Q: What does DFT-r2SCAN give for a substitutional iridium impurity at the ruthenium site in K1 O3 Ru1 (R-3m) (1 of 8 replaced)?
A: The average DOS within approximately ±0.4 eV of the Fermi level is 0.356 states/eV per atom.

Q: What does r2SCAN0 give for a substitutional bismuth impurity at the silver site in Ag1 C2 N3 (Pnma) (doped with 25% bismuth) (remark: doubtful)?
A: The calculated width of the largest electronic gap close to E_F is 1.372 eV and the calculated E_LUMO − E_HOMO is 1.372 eV.

Q: What does r2SCAN+rVV10 give for Ni substituting for Cu in Ba2Cu2Cd2S5 (C2/m) (1 in 6)?
A: The total magnetization of the cell is 1 Bohr magnetons and the largest local magnetic moment (spin contribution) is 0.808 Bohr magnetons.

Q: What does DFT-r2SCAN give for a neutral O vacancy (site 2 of 3) in Sn3GeO8 (C222) (36-atom cell, from the pure elements)?
A: The defect formation enthalpy ΔH_f is 4.11 eV.

Q: What does HISS give for Ba2 F6 Pb1 (001) (Immm) (film thickness 6.4 Å)?
A: The electron affinity is 0.42 eV.

Q: What does DFT-r2SCAN give for Al8 Co2 Pt1 Rh4 Ru1 (P2/m)?
A: The average DOS within approximately ±0.4 eV of the Fermi level is 0.356 states/eV per atom.

Q: What does SevenNet-0 (machine-learned potential) give for Ir1 Nb1 Pb1 (F-43m)?
A: The atomic volume is 21.3 Å3/atom.

Q: What does mBEEF give for C1 Hf2 N1 (110) (P4/nmm) (film thickness 11.4 Å)?
A: The workfunction is 2.83 eV.

Task: estimate the DFT-PBEsol result for C5 Nb2 Ti3 (C2/m).
Answer: average DOS within approximately ±0.2 eV of the Fermi level 0.286 states/eV per atom, modulus of rigidity (Hill average) 210.7 GPa, E_VRH 508.4 GPa, polycrystalline Poisson's ratio ν (Hill average) 0.206, polycrystalline P-wave velocity 9.557 km/s and aggregate shear-wave velocity V_S 5.813 km/s

Q: What does PET-MAD-S 1.6 (machine-learned potential) give for ZnCdHg6Te8 (Pm)?
A: The ΔE_f is -0.30 eV per atom.

Q: What does PET-MAD-S 1.6 (machine-learned potential) give for Ba5 Ga1 (P4/mmm)?
A: The ΔE_f is -0.14 eV per atom.

Q: What does DFT-PBEsol give for KZnSb (P-6m2)?
A: The atomic volume is 30.8 Å3/atom.
Experiment gives KZnSb (P63/mmc) a volume of 31.24 Å³/atom (diffraction).

Q: What does MACE-MPA-0 (machine-learned potential) give for Cu3 Hf1 Ti1 (100) (P4/nmm) (film thickness 9.5 Å)?
A: The surface energy γ is 1.86 J m-2.

Q: What does BEEF-vdW give for Cu1 Y3 Zn2 (110) (P4/mmm) (film thickness 9.8 Å)?
A: The average DOS within approximately ±0.2 eV of the Fermi level is 1.035 states/eV per atom.

Task: estimate the r2SCAN+rVV10 result for the (001) surface of FeZn2 (Cmcm) (6.3 Å film) (remark: doubtful).
Answer: spin polarization near the Fermi level -53.49 %

Q: What does DFT-PBEsol give for K5LiAs2 (R-3m)?
A: The elastic stiffness constant C44 is 3.16 GPa, the polycrystalline Poisson's ratio ν (Hill average) is 0.314, the polycrystalline P-wave velocity is 3.281 km/s, the aggregate shear-wave velocity V_S is 1.709 km/s, the elastic-constant Debye temperature T_D is 179.6 K and the highest phonon frequency at q = 0 for the cell used in the calculation is 480.3 cm^-1.

Q: What does DFT-HSE06 give for the (0001) surface of Bi2S3 (R-3c) (9.3 Å film)?
A: The calculated smallest direct gap is 1.846 eV.
When Bi2S3 (Pnma) is measured, the smallest direct gap is 1.7 eV (electrodeposited film).

Task: estimate the r2SCAN+SOC result for the (0001) surface of Au (R-3m) (21.4 Å film).
Answer: average DOS within approximately ±0.2 eV of the Fermi level 0.306 states/eV per atom

Q: What does DFT-HSE06 give for a substitutional beryllium impurity at the silicon site in B20 CoSi (P2_13) (doped with 6.25% beryllium) (remark: doubtful: the moment doesn't fit the electron count, so bands are partly filled on this k-mesh)?
A: The calculated E_LUMO − E_HOMO is 0.000 eV, the total magnetization of the cell is 2.592 Bohr magnetons and the largest local magnetic moment (spin contribution) is 0.903 Bohr magnetons.

Q: What does HSEsol give for a neutral copper-on-tin antisite (site 2 of 2) in Cu1 Pd12 Sn3 (P4/mmm) (calculated in a cell of 32 atoms)?
A: The average DOS within approximately ±0.4 eV of the Fermi level is 0.484 states/eV per atom.

Task: estimate the r2SCAN+rVV10 result for Al5 Ni4 Ti1 (110) (P4/mmm) (film thickness 6.0 Å) (remark: doubtful: it includes the strain energy of another functional's geometry).
Answer: surface energy γ 2.02 J m-2

Task: estimate the DFT-r2SCAN result for a substitutional zinc impurity at the cobalt site (next to 4 Co and 4 Ir) in Co2 Ga1 Ir1 (F-43m) (1 of 16 replaced).
Answer: average DOS within approximately ±0.4 eV of the Fermi level 0.538 states/eV per atom, spin polarization near the Fermi level -45.67 %, total magnetization of the cell 26.78 Bohr magnetons and largest local magnetic moment (spin contribution) 2.018 Bohr magnetons

Q: What does DFT-r2SCAN give for a neutral copper vacancy in Ag1 Cu2 (Fd-3m) (calculated in a cell of 24 atoms)?
A: The average DOS within approximately ±0.4 eV of the Fermi level is 0.296 states/eV per atom.

Task: estimate the PET-OMat-S (machine-learned potential) result for Ta4Ni3PtSi4 (P-43m).
Answer: incompressibility 181 GPa

Task: estimate the HSE12s result for a substitutional tantalum impurity at the titanium site in L12 TiPd3 (1 of 8 replaced) (remark: doubtful).
Answer: average DOS within approximately ±0.4 eV of the Fermi level 0.722 states/eV per atom

Task: estimate the DFT-r2SCAN result for SrCa3Zr4O12 (P-42m) (remark: doubtful: the cell and its end members may not have kept one structure).
Answer: mixing energy relative to SrZrO3 and CaZrO3 in the I4/mcm structure 2.184 meV/atom

Q: What does HISS give for F1 O1 V1 (100) (Pnma) (film thickness 10.5 Å)?
A: The total magnetic moment per atom is 0.67 μ_B/atom.

Q: What does vdW-DF-cx give for a substitutional platinum impurity at the lithium site in Fe1 La2 Li1 O6 (R-3) (1 of 4 replaced) (remark: not the ground state; doubtful: the moment doesn't fit the electron count, so bands are partly filled on this k-mesh)?
A: The calculated width of the largest electronic gap close to E_F is 0.225 eV and the calculated E_LUMO − E_HOMO is 0.000 eV.

Task: estimate the DFT-PBEsol result for Ni7 Pd2 Pt1 Ru2 (I4mm).
Answer: atomic volume 12.0 Å3/atom

Q: What does DFT-PBEsol give for Au4 In1 Sn5 (C2/m)?
A: The lattice constant a is 8.519 Å, the b-axis length is 15.64 Å and the lattice parameter c is 4.355 Å.

Q: What does DFT-r2SCAN give for Nb3 Ta2 Zr1 (110) (P4/mmm) (film thickness 7.0 Å)?
A: The average DOS within approximately ±0.2 eV of the Fermi level is 1.306 states/eV per atom.

Q: What does DFT-r2SCAN give for Ca1 Ge1 P1 Rh2 (100) (I4mm) (film thickness 6.0 Å) (remark: doubtful)?
A: The average DOS within approximately ±0.2 eV of the Fermi level is 0.464 states/eV per atom.